DFT results

TiNiSi₄ (R3̄m)
functional: PET-OMat-S (machine-learned potential)
enthalpy of formation: -0.34 eV/atom

W₄MoS₁₀ (Cm)
functional: vdW-DF2
remark: doubtful
effective mass of electrons: 0.59 m₀

C15 HfW₂
functional: GGA-PBEsol
average DOS within approximately ±0.4 eV of the Fermi level: 0.448 states/eV per atom

Si2CGe (P3m1), (11-20) surface, 5.2 Å film
functional: GGA-PBE
surface energy: 0.55 J/m^2

Ge₃Si₃N₈ (C2), neutral vacant N site (site 4 of 4), 28-atom cell
functional: GGA-PBEsol
remark: doubtful: the moment doesn't fit the electron count, so bands are partly filled on this k-mesh
total spin magnetic moment of the cell: 0.772 μ_B
largest on-site spin moment: 0.097 μ_B

α-CsCl (Pm-3m)
functional: PBE+D4
remark: doubtful: it includes the strain energy of another functional's geometry
enthalpy of formation: -2.05 eV/atom
lab value: formation enthalpy = -443.04 kJ/mol (298 K)

Li₂Cu₂SeTe (P4mm), Te-site As, 1 in 4
functional: revTPSS
calculated largest energy gap near the Fermi level: 0.804 eV
calculated ε(lowest unoccupied) − ε(highest occupied): 0.000 eV

Al₂Ga₂Te₂SeS, 2D sheet
functional: r²SCAN
remark: doubtful: it includes the strain energy of another functional's geometry
alloy formation energy referenced to the corresponding Al₄Te₂SeS and Ga₄Te₂SeS sheets: -19.58 meV per atom

β-indium(II) selenide, 2D sheet, 2 layers
functional: PBE+D3
calculated band-gap energy: 1.04 eV
lab value: bulk InSe (P63/mmc): band gap = 1.34 eV (single crystal, 17 K, optical absorption edge)

Co₃NiSi₄ (R3), Ni-site Au, 1 in 4
functional: GGA-PBEsol
average DOS within approximately ±0.4 eV of the Fermi level: 0.367 states/eV per atom

4H-ZnS (P63mc), P substituting for S (site 1 of 2), 1 in 16
functional: GGA-PBEsol
remark: doubtful: the moment doesn't fit the electron count, so bands are partly filled on this k-mesh
total spin magnetic moment of the cell: 0.555 μ_B
largest on-site spin moment: 0.121 μ_B

Bi₂SeTe₂ (R3m), 2D sheet, 2 layers
functional: HSE06@PBE
calculated min. direct gap: 0.921 eV
lab value: Bi2SeTe2 (R-3m): band gap = 0.3 eV (n-type)